Task: estimate the DFT-HSE06 result for VB3 (C2/m).
Answer: energy of formation -0.58 eV/atom

Q: What does PET-OMat-S (machine-learned potential) give for BaSrRhNiO6 (F-43m)?
A: The lowest optical phonon at the zone centre (negative if imaginary) is -88.74 cm⁻¹.

Task: estimate the DFT-r2SCAN result for Y3As2Bi (P-3m1) (-1.6% equibiaxial strain in (0001)).
Answer: strain normal to the (0001) plane 1.304 %

Task: estimate the DFT-HSE06 result for BaCuSi (P63/mmc).
Answer: density of states within about 0.2 eV of the Fermi level 0.540 states/eV per atom

Q: What does DFT-r2SCAN give for MnCu2Al3 (Cmmm)?
A: The density is 5.567 g/cm³, the mean distance to the nearest neighbour is 2.578 Å, the lattice constant a is 3.973 Å, the lattice constant b is 12.01 Å, the lattice constant c is 3.287 Å and the mean distance from the Cu site to its 12 nearest neighbours is 2.663 Å.

Q: What does HSE03 give for Ti3B4 (Immm)?
A: The density of states within about 0.2 eV of the Fermi level is 0.250 states/eV per atom.

Task: estimate the r²SCAN+SOC result for TiAgZn2 (Fm-3m) (fixed ZrAgZn2 cell).
Answer: density of states within about 0.2 eV of the Fermi level 0.638 states/eV per atom and mean Fermi velocity 3.359 10⁵ m/s

Q: What does r²SCAN-L give for Y2ZnIn (Amm2)?
A: The computed band gap is 0.00 eV.

In the lab, unstrained Bi2Se3 (rhombohedral tetradymite, R-3m) shows a static permittivity of 113 (in the basal plane).
Q: What does DFT-PBEsol give for Bi2Se3 (P21/m) (ε_biax = -4.5% in the (100) plane, all other strains zero) (remark: doubtful)?
A: The static permittivity is 46.6.

Q: What does DFT-PBEsol give for InAl4N5 (Imm2)?
A: The bulk modulus is 186 GPa.

Q: What does DFT-HSE06 give for SrCaAg2Ni2Si4 (C222)?
A: The density of states within about 0.2 eV of the Fermi level is 0.350 states/eV per atom.

Q: What does PET-OMAD-S (machine-learned potential) give for CsK2Au3Bi2 (R-3m)?
A: The volume is 31.5 Å³/atom.

Task: estimate the rev-vdW-DF2 result for 1T-HfS2.
Answer: lowest optical phonon at the zone centre (negative if imaginary) 148.1 cm⁻¹, mean lattice thermal conductivity at 300 K 11.72 W/(m K), lattice thermal conductivity across the c axis at 300 K 16.14 W/(m K) and mean lattice thermal conductivity at 300 K with a single isotope of each element 11.81 W/(m K)

Q: What does DFT-PBEsol give for Lu2S2O6ClF (Pm)?
A: The bulk modulus is 46 GPa.

Task: estimate the DFT-PBEsol result for LaHfPd2 (P4/mmm).
Answer: bulk modulus 108 GPa

Experiment gives BaZrO3 (Pm-3m) a volume of 14.73 Å³/atom (diffraction).
Q: What does DFT-HSE06 give for cubic BaZrO3 (Pm-3m)?
A: The volume is 14.7 Å³/atom.

Task: estimate the DFT (LDA) result for TiAs (P-6m2) (-3% equibiaxial strain in (0001)).
Answer: volume 16.0 Å³/atom

Q: What does PET-MAD-S 1.6 (machine-learned potential) give for LaScCuSi2 (I-4m2) (remark: without LO-TO splitting)?
A: The top optical phonon is 357 cm-1.

Task: estimate the GAM result for NaSr2InI6 (R3).
Answer: mean electron mass 0.78 m_e

Q: What does DFT (LDA) give for Na2PH (I4mm)?
A: The hole mass (harmonic mean over directions) is 0.458 m_e.

Q: What does DFT-HSE06 give for MgSbTe2Br (C2/m)?
A: The mean distance from the Te site to its first shell of neighbours is 3.016 Å.

Q: What does DFT-HSE06 give for Ti3NbN4 (Pm-3m)?
A: The density of states within about 0.2 eV of the Fermi level is 0.314 states/eV per atom.

Task: estimate the WC result for Pd3MgCu2 (P-3m1).
Answer: density of states within about 0.2 eV of the Fermi level 0.409 states/eV per atom

Q: What does WC give for SrCuIn3 (I4mm)?
A: The computed band gap is 0.00 eV.